DFT results

crystal	space group	system	expt.	functional	result
cubic BaCl2	Fm-3m	at 6 GPa	BaCl2 (Fm-3m) at ambient pressure: volume = 32.95 Å³/atom (diffraction)	SCAN	V/N 28.6 Å³/atom
rhombohedral InAlN<sub>2</sub>	R3m, rhombohedral	-	-	DFT-PBEsol	elastic constant C<sub>13</sub> 89.20 GPa; elastic constant C<sub>33</sub> 344.9 GPa; elastic constant C<sub>44</sub> 61.20 GPa; Hill-averaged Poisson ratio 0.300; H<sub>V</sub> (empirical estimate) 11.30 GPa; longitudinal wave velocity of the polycrystalline aggregate 6.913 km/s